First-principles data

The (0001) surface of Mg3YZn3 (space group P63/m) (9.1 Å film) was studied in HSE06, where its computed band gap equals 0.00 eV.
Al<sub>2</sub>CO (aluminium monoxycarbide) (space group #122) was studied in PBEsol, where its computed band gap equals 1.79 eV.
Within HISS, rock-salt indium(II) selenide (space group #225) is found to have a computed band gap of 0.00 eV. As measured, InSe (phase not stated) has a band gap of 1.32 eV (0 K).
Within rVV10, ZrSe3 (space group P21/m) is found to have a computed band gap of 0.16 eV. In the lab, it shows a band gap of 1.1 eV (single crystal, 295 K, optical absorption).